First-principles data

r2SCAN+SOC predicts that orthorhombic NbHf2C2N [Imm2] has a volume per atom of 12 A^3/atom. vdW-DF predicts that orthorhombic CZGeS [Pmn21] (at 12 GPa) has a volume per atom of 18 A^3/atom. HSE06+D3 predicts that monoclinic InAl2Cu3Se6 [C2] has a volume per atom of 22 A^3/atom. SG4 gives Ba2Pb4HfO8 [I4/mmm] (at 9 GPa) a volume per atom of 17 A^3/atom. rev-vdW-DF2 gives trigonal silicon sesquitelluride [P-31m] a volume per atom of 28 A^3/atom. BEEF-vdW predicts that cubic BiSnAu [F-43m] has a volume per atom of 29 A^3/atom. PET-MAD-S 1.6 (machine-learned potential) gives rhombohedral Y4Ba3O9 [R3] ((0001)-plane biaxial strain: -2.4%) a volume per atom of 16 A^3/atom. HSE gives Ta5CN4 [R-3m] a volume per atom of 11 A^3/atom. vdW-DF3-opt1 predicts that orthorhombic tin(IV) oxide [Pbca] has a volume per atom of 13 A^3/atom. In experiments on SnO2 (P42/mnm), the volume is 11.92 Å³/atom (diffraction). LDA+SOC gives rhombohedral COTe [R3m] a volume per atom of 23 A^3/atom. optB88-vdW gives CClN [I4mm] a volume per atom of 22 A^3/atom. When CClN (Pmmn) is measured, the volume is 21.63 Å³/atom (diffraction). r²SCAN predicts that rhombohedral Bi2Ag3Na3 [R-3m] has a volume per atom of 27 A^3/atom. SevenNet-l3i5 (machine-learned potential) gives monoclinic PbCa2SrTe4 [P2/m] a volume per atom of 35 A^3/atom. PET-MAD-S 1.6 (machine-learned potential) predicts that tetragonal ZrCa2S2Se2 [I4/mmm] (at 1 GPa) has a volume per atom of 26 A^3/atom. GGA-PBEsol gives rhombohedral Pt3Pd3Co [R3m] a volume per atom of 14 A^3/atom. r²SCAN predicts that trigonal WNb2Si3C6 [P3m1] has a volume per atom of 12 A^3/atom. r²SCAN gives YLuN2 [P-3m1] (+2.4% biaxial strain in the (0001) plane) a volume per atom of 15 A^3/atom. PET-MAD-S 1.6 (machine-learned potential) gives cubic BiSrRaSbO6 [F-43m] a volume per atom of 16 A^3/atom. PET-OMAD-S+D3(BJ) (machine-learned potential) predicts that Cd3SSe2 [P3m1] has a volume per atom of 26 A^3/atom. MS0 predicts that tetragonal AlCo4Ti3 [P4/mmm] has a volume per atom of 13 A^3/atom. GFN1-xTB (tight binding) gives orthorhombic NiCoSi2 [Pmc21] ((001)-plane biaxial strain: +1%) a volume per atom of 13 A^3/atom. r2SCAN+rVV10 gives monoclinic Cu6Ni [C2/m] (-1.5% axial strain in the [010] direction) a volume per atom of 11 A^3/atom. r²SCAN predicts that orthorhombic HgMgTe2 [Pmn21] (-1.5% axial strain in the [010] direction) has a volume per atom of 34 A^3/atom. HSE gives tetragonal HgK2SiTe4 [I-42m] a volume per atom of 34 A^3/atom.